compound  symmetry  system  functional  remark  result  experiment
monoclinic ZnP2O6  C2/c  (001)-oriented surface, 9.5 Å slab  RPBE  -  E_surf 0.9 J/m²  -
monoclinic Hf2ZrGeO8  P2/m  -  DFT-r2SCAN  -  length of lattice vector a 4.719 angstrom; b 3.158 angstrom; c 9.476 angstrom  -
CaMg7Si4  P-43m  -  DFT-PBE  -  length of lattice vector a 6.466 angstrom  -
trigonal MgF2  P3121  O substituting for F, doped with 16.7% oxygen  DFT-PBE  -  total magnetization of the cell 1 μB; largest on-site spin moment 0.519 μB  -
tetragonal VAl  P4/mmm  (110)-oriented surface, 11.3 Å slab  DFT-PBE  -  E_vac − E_F 4.3 eV  -
hexagonal HgCdS2  P63mc  (10-10)-oriented surface, 7.2 Å slab  DFT-PBEsol  -  electron affinity (EA) 4.9 eV  -
TiGeSi  F222  -  RPBE  doubtful: it includes the strain energy of another functional's geometry  E_form -0.4 eV/atom  -
orthorhombic Ta2NbGe6  C222  -  DFT-PBEsol  -  bulk modulus B_0 166 GPa  -
Ta  Im-3m  (110) surface, 18.5 Å film  DFT-PBEsol  -  density of electronic states g(E) within roughly 0.2 eV on either side of the Fermi level 1.277 states/eV per atom  -
Ti2SiGe  C2/m  -  PET-OMAD-S (machine-learned potential)  -  bulk modulus B_0 122 GPa  -
orthorhombic CoWP  Pnma  (010)-oriented surface, 7.5 Å slab  DFT (LDA)  -  density of electronic states g(E) within roughly 0.2 eV on either side of the Fermi level 0.993 states/eV per atom  -
trigonal Ga5AlP4As2  P3m1  neutral As on the Ga site (site 1 of 5), 36-atom supercell, elemental reference states  DFT-PBE  -  formation enthalpy 1.7 eV  -
Ca3P2O8  R-3m  -  SevenNet-l3i5 (machine-learned potential)  -  E_form -2.9 eV/atom  Ca3P2O8 (phase not stated): formation enthalpy -4120.8 kJ/mol (single crystal, 298 K)
orthorhombic Sb2S3  Pnma  -  PET-MAD-S 1.6+D3(BJ) (machine-learned potential)  -  E_form -0.4 eV/atom  formation enthalpy -0.328 eV/atom (orthorhombic)
trigonal In3GaSe3S  P3m1  neutral S on the Se site (site 3 of 3), 32 atoms/cell  PBE+D3(BJ)  -  mean outward relaxation of the nearest neighbours around the defect -0.028 angstrom; largest displacement of a host atom 0.029 angstrom  -
CdH2O2  P-3m1  neutral O vacancy, 30-atom cell  rev-vdW-DF2  -  calculated largest spacing between adjacent energy levels near the Fermi level 2.381 eV; calculated energy of the lowest unoccupied state relative to the highest occupied state 2.381 eV  CdH2O2 (P-3m1): band gap 4.45 eV (nanostructure, 40 nm, optical absorption)
zincblende InN  -  -  DFT-PBEsol  -  E_form 0.0 eV/atom  InN (P63mc): formation enthalpy -17 kJ/mol
3C-SiC  -  (110)-oriented surface, 13.9 Å thick hydrogen-passivated film  DFT (LDA)  -  calculated VBM–CBM gap 1.6 eV  bulk SiC (3C, F-43m): band gap 2.23 eV
orthorhombic HfZr2TiN2  Amm2  (010)-oriented surface, 7.6 Å slab  PET-OMAD-S (machine-learned potential)  -  E_surf 2.2 J/m²  -
monoclinic La4SeSO12  C2  -  DFT-PBEsol  -  average electron effective mass 1.18 m₀  -
brookite TiO2  -  -  MACE-MPA-0 (machine-learned potential)  -  E_form -3.2 eV/atom  formation enthalpy -941.8 kJ/mol (brookite, 298 K)
MnP-type NiSi  Pnma  (001)-oriented surface, 11.2 Å slab  DFT (LDA)  -  density of electronic states g(E) within roughly 0.2 eV on either side of the Fermi level 0.400 states/eV per atom  -
ilmenite NiTiO3  R-3  (0001)-oriented surface, 4.5 Å slab  DFT-PBE  not the ground state  net magnetic moment μ 0.4 Bohr magnetons per atom  -
cubic Mg3ZnTe4  P-43m  Cl substituting for Te, substituted fraction x = 1/16  PBE0  doubtful: the k-mesh, or the interpolation on it, may be too coarse  calculated largest spacing between adjacent energy levels near the Fermi level 2.310 eV  -
monoclinic Cu2Cd3Sn3O8  C2  neutral Sn vacancy (site 1 of 2), 32-atom supercell, elemental reference states  vdW-DF-cx  doubtful: it includes the strain energy of another functional's geometry  formation enthalpy 1.3 eV  -
TaMoS4  -  neutral Ta vacancy in a sheet, 36-atom supercell, elemental reference states  optB88-vdW  doubtful: it includes the strain energy of another functional's geometry  formation enthalpy 7.1 eV  -
Hf4C3N  Pm-3m  -  PET-OMAD-S (machine-learned potential)  -  E_form -1.3 eV/atom  -
MgCaO2  R-3m  (10-10) surface, 4.6 Å film  DFT-PBE  doubtful: it includes the strain energy of another functional's geometry  E_surf 1.8 J/m²  -
monoclinic HfSnS4  P2/m  sheet, 2-layer  DFT (LDA)  -  ionisation energy 6.7 eV  -
cubic In4SbP3  P-43m  -  GFN1-xTB (tight binding)  -  G_H 15.20 GPa; VRH Young's modulus 42.16 GPa; C11 78.51 GPa; C12 54.22 GPa; C44 17.65 GPa; Poisson's ratio (Voigt–Reuss–Hill average) 0.387  -
monoclinic MoCrSi2  P21  (001)-oriented surface, 14.1 Å slab  DFT-r2SCAN  -  density of electronic states g(E) within roughly 0.2 eV on either side of the Fermi level 0.767 states/eV per atom  -
rhombohedral ZnHgTe2  R3m  (11-20)-oriented surface, 11.3 Å slab  HSEsol  -  ionisation energy 5.6 eV  -